{"compound": "NbN", "space_group": "P63mc, No. 186", "method": "PBE", "density of states within about 0.2 eV of the Fermi level [states/eV per atom]": 0.296, "mean Fermi velocity [10⁵ m/s]": 3.203, "Drude plasma energy (mean over directions) [eV]": 2.633, "Drude plasma energy (in the basal plane) [eV]": 2.464, "Drude plasma energy (along c) [eV]": 2.941, "resistivity times mean free path, ρλ (mean over directions) [10⁻¹⁶ Ω m²]": 27.17, "expt.": "NbN (Fm-3m): plasma energy 9.15 eV (film, Drude-Lorentz fit to a published dielectric function), plasma energy 10.6 eV (film, ellipsometry)"}
{"compound": "TaTe2", "space_group": "P63/mmc, No. 194", "method": "r²SCAN+D3(BJ)", "density of states within about 0.2 eV of the Fermi level [states/eV per atom]": 0.879}
{"compound": "B2 TiPt", "method": "PW91", "density of states within about 0.2 eV of the Fermi level [states/eV per atom]": 1.421, "mean Fermi velocity [10⁵ m/s]": 3.889}
{"compound": "γ-TiCu", "space_group": "P4/nmm", "method": "r2SCAN", "density of states within about 0.2 eV of the Fermi level [states/eV per atom]": 0.574}
{"compound": "VNbTe4", "system": "atomically thin sheet", "method": "PBEsol", "density of states within about 0.2 eV of the Fermi level [states/eV per atom]": 0.677, "spin polarisation near the Fermi level [%]": -1.80, "largest spin moment on one atom [μB]": 0.938}
{"compound": "NaSn2As2", "space_group": "R-3m, No. 166", "method": "AM05", "density of states within about 0.2 eV of the Fermi level [states/eV per atom]": 0.314}
{"compound": "Ta6AgAl", "space_group": "Pm-3, No. 200", "system": "+1.5% (001) biaxial strain", "method": "SCAN", "density of states within about 0.2 eV of the Fermi level [states/eV per atom]": 1.286}
{"compound": "K2AgMnF6", "space_group": "Fm-3m", "method": "LDA", "density of states within about 0.2 eV of the Fermi level [states/eV per atom]": 0.186, "spin polarisation near the Fermi level [%]": 100, "largest spin moment on one atom [μB]": 3.970}
{"compound": "L12 AuAg3", "space_group": "Pm-3m, No. 221", "method": "LDA", "density of states within about 0.2 eV of the Fermi level [states/eV per atom]": 0.262}
{"compound": "litharge-type SnO", "method": "LDA", "density of states within about 0.2 eV of the Fermi level [states/eV per atom]": 0.075}
{"compound": "Hf3NiSi4", "space_group": "Pm, No. 6", "method": "PBE", "density of states within about 0.2 eV of the Fermi level [states/eV per atom]": 0.462}
{"compound": "LiZrNbAg", "space_group": "Pmm2, No. 25", "system": "-1% (100) biaxial strain", "method": "PBEsol+D3(BJ)-ATM", "density of states within about 0.2 eV of the Fermi level [states/eV per atom]": 0.824, "mean in-plane stress, positive in tension [GPa]": -2.041}
{"compound": "SnCuO2", "system": "atomically thin sheet, uniaxial strain of -1.6% parallel to the shortest primitive vector", "method": "PBE", "remark": "doubtful", "density of states within about 0.2 eV of the Fermi level [states/eV per atom]": 0.233}
{"compound": "Li3Cu3PAs", "space_group": "P3m1", "system": "-1% uniaxial strain along [1-100]", "method": "RPBE", "density of states within about 0.2 eV of the Fermi level [states/eV per atom]": 0.061}
{"compound": "ZrTl", "space_group": "P4/nmm, No. 129", "method": "r²SCAN+rVV10", "density of states within about 0.2 eV of the Fermi level [states/eV per atom]": 1.037, "mean Fermi velocity [10⁵ m/s]": 3.411}
{"compound": "Co3NiB2", "space_group": "Fmm2", "system": "+1.5% uniaxial strain along [010]", "method": "PBEsol", "density of states within about 0.2 eV of the Fermi level [states/eV per atom]": 1.187, "spin polarisation near the Fermi level [%]": -51.00, "largest spin moment on one atom [μB]": 0.877}